{"compound": "La2IrRu2Ni", "space_group": "C2/m", "method": "r2SCAN", "a [angstrom]": 9.430, "unit cell dimension b [angstrom]": 5.105, "unit cell dimension c [angstrom]": 5.389, "density [g/cc]": 11.07, "average nearest-neighbor distance ⟨d_NN⟩ [angstrom]": 2.758, "conventional unit-cell parameter β [degrees]": 122.3}
{"compound": "Y5ScNi2Zn4", "space_group": "C2/m", "system": "under biaxial strain of +3% in the (001) plane", "method": "r2SCAN", "a [angstrom]": 10.21, "unit cell dimension b [angstrom]": 7.140, "unit cell dimension c [angstrom]": 7.524, "density [g/cc]": 5.585, "average nearest-neighbor distance ⟨d_NN⟩ [angstrom]": 2.896, "shortest center-to-vertex distance in the Sc coordination polyhedron [angstrom]": 2.951}
{"compound": "chalcopyrite cadmium germanium diarsenide", "system": "at 2 GPa", "method": "r2SCAN", "a [angstrom]": 5.930, "unit cell dimension c [angstrom]": 11.17, "density [g/cc]": 5.662, "average nearest-neighbor distance ⟨d_NN⟩ [angstrom]": 2.473, "shortest center-to-vertex distance in the Ge coordination polyhedron [angstrom]": 2.424, "maximum first-shell bond length around germanium [angstrom]": 2.424, "observed": "CdGeAs2 (I-42d) at ambient pressure: a = 5.943 Å, density 5.6 g/cm³ (crystalline state)"}
{"compound": "Ag2GeSSe2", "space_group": "Cmc21", "system": "under biaxial strain of -1.2% in the (001) plane", "method": "HSE06", "a [angstrom]": 12.30, "unit cell dimension b [angstrom]": 7.158, "unit cell dimension c [angstrom]": 6.643, "density [g/cc]": 5.431, "average nearest-neighbor distance ⟨d_NN⟩ [angstrom]": 2.385, "shortest center-to-vertex distance in the Ag coordination polyhedron [angstrom]": 2.565}
{"compound": "UFeGa5", "space_group": "P4/mmm", "method": "PBEsol", "a [angstrom]": 4.200, "unit cell dimension c [angstrom]": 6.593, "density [g/cc]": 9.174, "average nearest-neighbor distance ⟨d_NN⟩ [angstrom]": 2.586, "observed": "a = 4.261, c = 6.734 Å (HoGa5Co type)"}
{"compound": "PdO2F", "space_group": "C2221", "system": "under biaxial strain of +3% in the (010) plane", "method": "r2SCAN", "a [angstrom]": 5.807, "unit cell dimension b [angstrom]": 6.374, "unit cell dimension c [angstrom]": 5.217, "density [g/cc]": 5.415, "average nearest-neighbor distance ⟨d_NN⟩ [angstrom]": 1.673, "shortest center-to-vertex distance in the O coordination polyhedron [angstrom]": 1.310}
{"compound": "ScTlS2O8", "space_group": "P-3m1", "method": "HSE06", "a [angstrom]": 5.251, "unit cell dimension c [angstrom]": 8.258, "density [g/cc]": 3.717, "average nearest-neighbor distance ⟨d_NN⟩ [angstrom]": 1.650}
{"compound": "CaScSb2", "space_group": "I4/mmm", "system": "+3.6% biaxial strain in the (001) plane", "method": "r2SCAN", "a [angstrom]": 4.679, "unit cell dimension c [angstrom]": 21.98, "density [g/cc]": 4.534, "average nearest-neighbor distance ⟨d_NN⟩ [angstrom]": 3.090, "shortest center-to-vertex distance in the Sc coordination polyhedron [angstrom]": 2.904, "maximum first-shell bond length around scandium [angstrom]": 3.309}
{"compound": "FeCo2Sn", "space_group": "P4/mmm", "system": "+1.6% biaxial strain in the (001) plane", "method": "PBEsol", "a [angstrom]": 4.123, "unit cell dimension c [angstrom]": 3.056, "density [g/cc]": 9.345, "average nearest-neighbor distance ⟨d_NN⟩ [angstrom]": 2.566, "shortest center-to-vertex distance in the Fe coordination polyhedron [angstrom]": 2.566, "maximum first-shell bond length around iron [angstrom]": 3.056}
{"compound": "ZrNbGa", "space_group": "I4/mmm", "system": "uniaxial strain ∥ [110]: +2%", "method": "r2SCAN", "a [angstrom]": 3.890, "unit cell dimension c [angstrom]": 15.15, "density [g/cc]": 7.356, "average nearest-neighbor distance ⟨d_NN⟩ [angstrom]": 2.771, "shortest center-to-vertex distance in the Nb coordination polyhedron [angstrom]": 2.720, "maximum first-shell bond length around niobium [angstrom]": 2.818}
{"compound": "C10H18Br2N4S2Sn", "space_group": "P-1", "system": "at 1 GPa", "method": "r²SCAN+D3(BJ)", "a [angstrom]": 6.729, "unit cell dimension b [angstrom]": 7.089, "unit cell dimension c [angstrom]": 8.517, "density [g/cc]": 2.321, "average nearest-neighbor distance ⟨d_NN⟩ [angstrom]": 1.214, "shortest center-to-vertex distance in the C coordination polyhedron [angstrom]": 1.073, "observed": "C10H18Br2N4S2Sn (P-1): a = 8.641, b = 7.236, c = 7.337 Å (293 K, X-ray diffraction, on the paper's own axes)"}
{"compound": "Zr2Pt2Se5Te3", "space_group": "P3m1", "system": "under biaxial strain of -2.4% in the (0001) plane", "method": "r²SCAN+D3(BJ)", "a [angstrom]": 3.764, "unit cell dimension c [angstrom]": 23.84, "density [g/cc]": 7.664, "average nearest-neighbor distance ⟨d_NN⟩ [angstrom]": 2.641, "shortest center-to-vertex distance in the Pt coordination polyhedron [angstrom]": 2.540, "maximum first-shell bond length around platinum [angstrom]": 2.629}
{"compound": "HfFeAl5", "space_group": "P4/mmm", "system": "at 2.5 GPa", "method": "r2SCAN", "a [angstrom]": 4.053, "unit cell dimension c [angstrom]": 6.613, "density [g/cc]": 5.645, "average nearest-neighbor distance ⟨d_NN⟩ [angstrom]": 2.528, "shortest center-to-vertex distance in the Fe coordination polyhedron [angstrom]": 2.393, "maximum first-shell bond length around iron [angstrom]": 2.393}
{"compound": "Sc4IrAg2Zn", "space_group": "R-3m", "system": "at 8 GPa", "method": "r2SCAN", "a [angstrom]": 4.621, "unit cell dimension c [angstrom]": 22.65, "density [g/cc]": 7.770, "average nearest-neighbor distance ⟨d_NN⟩ [angstrom]": 2.779, "shortest center-to-vertex distance in the Sc coordination polyhedron [angstrom]": 2.736, "maximum first-shell bond length around scandium [angstrom]": 3.258}
{"compound": "perovskite manganese metatitanate", "method": "r2SCAN", "remark": "not the ground state", "a [angstrom]": 5.338, "unit cell dimension b [angstrom]": 7.490, "unit cell dimension c [angstrom]": 5.148, "density [g/cc]": 4.866, "average nearest-neighbor distance ⟨d_NN⟩ [angstrom]": 1.993, "observed": "MnTiO3 (pyrophanite, R-3): density 4.54 g/cm³"}
{"compound": "HfZrTaS6", "space_group": "P3m1", "system": "at 0.5 GPa", "method": "r²SCAN+D3(BJ)", "a [angstrom]": 3.544, "unit cell dimension c [angstrom]": 17.41, "density [g/cc]": 5.636, "average nearest-neighbor distance ⟨d_NN⟩ [angstrom]": 2.517, "shortest center-to-vertex distance in the Hf coordination polyhedron [angstrom]": 2.515, "maximum first-shell bond length around hafnium [angstrom]": 2.518}